1. monoclinic disodium tellurite (Na2TeO3) [Cc]: r2SCAN bulk modulus 38 GPa
2. Mn3GeN [I4/mcm]: r2SCAN volume 12.5 Å³/atom
3. orthorhombic Sr2Rh2Ir3B4 [Fmmm]: r2SCAN magnetic moment 0.00 μB/atom
4. rhombohedral GaPH3I3 [R3]: r2SCAN+D4 density 3.61 g/cm³, energy above competing phases -25 meV/atom
5. cubic PtGeSe [P2_13]: r2SCAN+rVV10 electron effective mass 0.67 m_e
6. orthorhombic HfZrZnN [Cmcm]: PBEsol resistivity at 300 K 57.2 μΩ cm
7. V4AlGeC2 [P-3m1]: r2SCAN volume 11.8 Å³/atom
8. BaTeO3 [R3m]: optB86b-vdW calculated band gap 1.46 eV [measured: BaTeO3 (P21/m): optical gap 3.8 eV (from a Tauc plot for direct transitions, at an unstated temperature, by diffuse reflectance, on a powder)]
9. Ti2BC [P-3m1]: r2SCAN rise of pressure for each kelvin at fixed volume and 300 K by r2SCAN 2.65 MPa/K
10. HfAl2 [Fd-3m]: phonons alone in r2SCAN, at 300 K mean free path of electrons at 300 K in r2SCAN 26.5 nm
11. orthorhombic Bi2MoO6 [Fmm2]: the Bethe-Salpeter equation (on r2SCAN's bands) binding energy of the lowest singlet exciton by the Bethe-Salpeter equation 0.360 eV, height of the lowest singlet exciton above the lowest triplet 23.6 meV
12. rhombohedral LiGeBr3 [R3c]: r2SCAN+rVV10 largest Brillouin figure n⁷p²/ρv 4361.8 10⁻⁹ m² s/kg, change of the mean refractive index with pressure 139.42 10⁻³ per GPa, largest stress-optic coefficient 41.91 per TPa, largest acousto-optic figure of merit for longitudinal sound 361 10⁻¹⁵ s³/kg